AlB2N3 [I-4m2], at 6 GPa
functional: GGA-PBEsol
volume: 7.1 Å³ per atom

BaZnGa [P-6m2]
functional: SevenNet-l3i5 (machine-learned potential)
volume: 29.6 Å³ per atom

h-BN [P63/mmc], at 6 GPa
functional: DFT-LDA
volume: 7.7 Å³ per atom
experiment: BN (P63/mmc) at ambient pressure: volume = 9.04 Å³/atom (diffraction)

Cs4TeSeS4 [Cm]
functional: SCAN+rVV10
volume: 35.0 Å³ per atom

InAlBSb3 [P3m1]
functional: HSE
volume: 27.2 Å³ per atom

Cu2GaBSe4 [I-4]
functional: HSE
volume: 19.5 Å³ per atom

Sr3MgN [Pm-3m]
functional: HSE
volume: 30.8 Å³ per atom

BaSrAsBr [R3m]
functional: DFT-LDA
volume: 33.4 Å³ per atom